Calculated properties

| Compound | Space group | Theory | Result | experiment |
|---|---|---|---|---|
| Cs3AuS | P63/mmc | r²SCAN | direction-averaged hole mass m$_{h}$ (harmonic mean) 3.538 m_0 | - |
| MnTe | P6$_{3}$/mmc, #194 | GGA-PBEsol | cell volume per atom 21.1 Å^3/atom | MnTe (Fm-3m): volume 26.73 Å³/atom (diffraction) |